Simulation summary

At the r²SCAN+D3(BJ) level, C2N4O4S3 (C2/c) shows an average volume per atom of 14.9 Å3/atom. Experiment gives it a volume of 15.61 Å³/atom (293 K, diffraction).

At the MACE-MPA-0 (machine-learned potential) level, BaHg4Sb2 (C2/m) shows an incompressibility of 25 GPa.

According to MN15-L, Rb2AuTlF6 (Fm-3m) (in the unit cell of Rb2AgTlF6) has a DOS within ~0.2 eV of EF of 0.241 states/eV per atom.

At the PBEsol+D3(BJ) level, LiCd2GaS4 (I-4) (+4.5% biaxial strain in the (001) plane, other dimensions held) shows a directionally averaged hole effective mass (harmonic mean) of 0.524 m₀.

According to DFT (r2SCAN), Hg4Cu3 (I4/mmm) has an average volume per atom of 17.5 Å3/atom.

At the DFT (PBEsol) level, FeIrNiAl (Pmmm) shows a magnetic moment of 0.88 μ_B/atom.

According to BEEF-vdW, W2MoNi (Fm-3m) has an elastic modulus C11 of 246.6 GPa, an elastic modulus C12 of 258.8 GPa and an elastic modulus C44 of 119.7 GPa.

At the DFT (r2SCAN) level, IrPdNi5 (Imm2) shows a DOS within ~0.2 eV of EF of 1.213 states/eV per atom, an electron spin polarization in an energy window around EF of -54.99 % and a largest local magnetic moment (spin contribution) of 0.824 μ_B.

According to WC, TiCo6Ge6 (P6/mmm) has a calculated energy band gap of 0.00 eV.

At the rMS-RPBEl level, Ni7PdAl4 (Pm) shows a DOS within ~0.4 eV of EF of 0.589 states/eV per atom.

According to DFT (r2SCAN), an isolated sheet of CuCl2 (uniaxially strained in-plane by -2.4%, normal to a shortest lattice vector) has an E_vac − E_VBM of 7.12 eV.

At the MACE-MPA-0 (machine-learned potential) level, Hf4Ru5Li (P4/mmm) shows an incompressibility of 159 GPa.